{"compound": "monoclinic PbAl₂I₂Br₆", "space_group": "C2/m, no. 12", "method": "r²SCAN+rVV10", "volume [Å^3/atom]": 36}
{"compound": "tetragonal Nd₂NiGa₁₂", "space_group": "P4/nbm, no. 125", "method": "r²SCAN", "volume [Å^3/atom]": 18}
{"compound": "TlSnBr3", "space_group": "R3c", "method": "r²SCAN+rVV10", "volume [Å^3/atom]": 34}
{"compound": "orthorhombic TaRuSi", "space_group": "Ima2, no. 46", "method": "r²SCAN", "volume [Å^3/atom]": 15}
{"compound": "orthorhombic ScFeSi₂", "space_group": "Cmce, no. 64", "method": "r²SCAN", "volume [Å^3/atom]": 14}
{"compound": "Mg6Pd2Ga", "space_group": "Immm", "method": "r²SCAN", "volume [Å^3/atom]": 19}
{"compound": "trigonal Zr₂Ni₆Al", "space_group": "P3̄m1, no. 164", "method": "r²SCAN", "volume [Å^3/atom]": 13}
{"compound": "trigonal La₂NiPt₃In₂", "space_group": "P3m1, no. 156", "method": "r²SCAN", "volume [Å^3/atom]": 22}
{"compound": "monoclinic Mg(VO)₂(PO₄)₂", "space_group": "C2/m, no. 12", "method": "r²SCAN+U", "volume [Å^3/atom]": 12}
{"compound": "tetragonal CeMnSbO", "space_group": "P4/nmm, no. 129", "method": "r²SCAN", "volume [Å^3/atom]": 21}
{"compound": "monoclinic C₂H₉GaN₂", "space_group": "Cc, no. 9", "method": "r²SCAN+rVV10", "volume [Å^3/atom]": 9, "observed": "volume 9.68 Å³/atom (173 K, diffraction)"}
{"compound": "cubic antiperovskite Mg₃PN", "method": "r²SCAN", "volume [Å^3/atom]": 14}
{"compound": "monoclinic Li₂SrThSe₄", "space_group": "P2/m, no. 10", "method": "r²SCAN+rVV10", "volume [Å^3/atom]": 25}
{"compound": "HfNi5B2", "space_group": "Immm", "method": "r²SCAN", "volume [Å^3/atom]": 10}
{"compound": "Na8SnSi6O18", "space_group": "R-3m", "method": "r²SCAN", "volume [Å^3/atom]": 12}
{"compound": "Y4Ga3Si", "space_group": "Pmm2", "method": "r²SCAN", "volume [Å^3/atom]": 23}